Computed values

## WReSi4 (space group P4/mmm)
a learned potential, on a structure that the potential relaxed and DFT didn't results
volume after relaxation with a machine-learning interatomic potential instead of DFT: 13.21 A^3/atom
MLFF formation energy E_form of the MLFF-optimised structure without DFT re-optimisation: -0.232 eV atom⁻¹
ML-potential decomposition energy (negative if stable, structure relaxed by the potential and not by DFT): 92 meV per atom

## IrAl4 (space group C2/c)
a learned potential, on a structure that the potential relaxed and DFT didn't results
volume after relaxation with a machine-learning interatomic potential instead of DFT: 16.39 A^3/atom
MLFF formation energy E_form of the MLFF-optimised structure without DFT re-optimisation: -0.482 eV atom⁻¹
ML-potential decomposition energy (negative if stable, structure relaxed by the potential and not by DFT): 109 meV per atom

## B5CN4 (space group Pmma)
a learned potential, on a structure that the potential relaxed and DFT didn't results
volume after relaxation with a machine-learning interatomic potential instead of DFT: 6.00 A^3/atom
MLFF formation energy E_form of the MLFF-optimised structure without DFT re-optimisation: -1.000 eV atom⁻¹
ML-potential decomposition energy (negative if stable, structure relaxed by the potential and not by DFT): 82 meV per atom

## AlAsO4 (space group P2/c)
a learned potential, on a structure that the potential relaxed and DFT didn't results
volume after relaxation with a machine-learning interatomic potential instead of DFT: 8.64 A^3/atom
MLFF formation energy E_form of the MLFF-optimised structure without DFT re-optimisation: -2.316 eV atom⁻¹
ML-potential decomposition energy (negative if stable, structure relaxed by the potential and not by DFT): 23 meV per atom
measured: AlAsO4 (P3121): volume 13.68 Å³/atom (diffraction), formation enthalpy -1431.1 kJ/mol (298.15 K)

## MoZn2 (space group I4/mmm)
a learned potential, on a structure that the potential relaxed and DFT didn't results
volume after relaxation with a machine-learning interatomic potential instead of DFT: 14.57 A^3/atom
MLFF formation energy E_form of the MLFF-optimised structure without DFT re-optimisation: 0.090 eV atom⁻¹
ML-potential decomposition energy (negative if stable, structure relaxed by the potential and not by DFT): 142 meV per atom

## Hf2Te3 (space group Immm)
a learned potential, on a structure that the potential relaxed and DFT didn't results
volume after relaxation with a machine-learning interatomic potential instead of DFT: 26.57 A^3/atom
MLFF formation energy E_form of the MLFF-optimised structure without DFT re-optimisation: -0.846 eV atom⁻¹
ML-potential decomposition energy (negative if stable, structure relaxed by the potential and not by DFT): 114 meV per atom

## YHg2 (space group P-62m)
a learned potential, on a structure that the potential relaxed and DFT didn't results
volume after relaxation with a machine-learning interatomic potential instead of DFT: 22.94 A^3/atom
MLFF formation energy E_form of the MLFF-optimised structure without DFT re-optimisation: -0.612 eV atom⁻¹
ML-potential decomposition energy (negative if stable, structure relaxed by the potential and not by DFT): -26 meV per atom
measured: YHg2 (P6/mmm): volume 23.23 Å³/atom (diffraction)

## NdBiO (space group I4/mmm)
a learned potential, on a structure that the potential relaxed and DFT didn't results
volume after relaxation with a machine-learning interatomic potential instead of DFT: 24.66 A^3/atom
MLFF formation energy E_form of the MLFF-optimised structure without DFT re-optimisation: -2.282 eV atom⁻¹
ML-potential decomposition energy (negative if stable, structure relaxed by the potential and not by DFT): 135 meV per atom

## HgIn2Se3Br2 (space group Pmn21)
a learned potential, on a structure that the potential relaxed and DFT didn't results
volume after relaxation with a machine-learning interatomic potential instead of DFT: 34.98 A^3/atom
MLFF formation energy E_form of the MLFF-optimised structure without DFT re-optimisation: -0.625 eV atom⁻¹
ML-potential decomposition energy (negative if stable, structure relaxed by the potential and not by DFT): 77 meV per atom

## NiCr2O7 (space group P21)
a learned potential, on a structure that the potential relaxed and DFT didn't results
volume after relaxation with a machine-learning interatomic potential instead of DFT: 14.73 A^3/atom
MLFF formation energy E_form of the MLFF-optimised structure without DFT re-optimisation: -1.498 eV atom⁻¹
ML-potential decomposition energy (negative if stable, structure relaxed by the potential and not by DFT): 36 meV per atom

## Li2Pd2BH2 (space group Cmmm)
a learned potential, on a structure that the potential relaxed and DFT didn't results
volume after relaxation with a machine-learning interatomic potential instead of DFT: 9.68 A^3/atom
MLFF formation energy E_form of the MLFF-optimised structure without DFT re-optimisation: -0.180 eV atom⁻¹
ML-potential decomposition energy (negative if stable, structure relaxed by the potential and not by DFT): 235 meV per atom

## Hg3ZnGa2S2Cl6 (space group P1)
a learned potential, on a structure that the potential relaxed and DFT didn't results
volume after relaxation with a machine-learning interatomic potential instead of DFT: 25.62 A^3/atom
MLFF formation energy E_form of the MLFF-optimised structure without DFT re-optimisation: -0.960 eV atom⁻¹
ML-potential decomposition energy (negative if stable, structure relaxed by the potential and not by DFT): 29 meV per atom

## DyBiO4 (space group C2/c)
a learned potential, on a structure that the potential relaxed and DFT didn't results
volume after relaxation with a machine-learning interatomic potential instead of DFT: 12.88 A^3/atom
MLFF formation energy E_form of the MLFF-optimised structure without DFT re-optimisation: -2.175 eV atom⁻¹
ML-potential decomposition energy (negative if stable, structure relaxed by the potential and not by DFT): 49 meV per atom

## Sc3B3N (space group Cmcm)
a learned potential, on a structure that the potential relaxed and DFT didn't results
volume after relaxation with a machine-learning interatomic potential instead of DFT: 11.24 A^3/atom
MLFF formation energy E_form of the MLFF-optimised structure without DFT re-optimisation: -1.125 eV atom⁻¹
ML-potential decomposition energy (negative if stable, structure relaxed by the potential and not by DFT): 55 meV per atom

## Y6AgP3S3 (space group P4/nmm)
a learned potential, on a structure that the potential relaxed and DFT didn't results
volume after relaxation with a machine-learning interatomic potential instead of DFT: 21.28 A^3/atom
MLFF formation energy E_form of the MLFF-optimised structure without DFT re-optimisation: -1.884 eV atom⁻¹
ML-potential decomposition energy (negative if stable, structure relaxed by the potential and not by DFT): 95 meV per atom

## Ir2ZnSn2 (space group P-4c2)
a learned potential, on a structure that the potential relaxed and DFT didn't results
volume after relaxation with a machine-learning interatomic potential instead of DFT: 17.61 A^3/atom
MLFF formation energy E_form of the MLFF-optimised structure without DFT re-optimisation: -0.219 eV atom⁻¹
ML-potential decomposition energy (negative if stable, structure relaxed by the potential and not by DFT): 83 meV per atom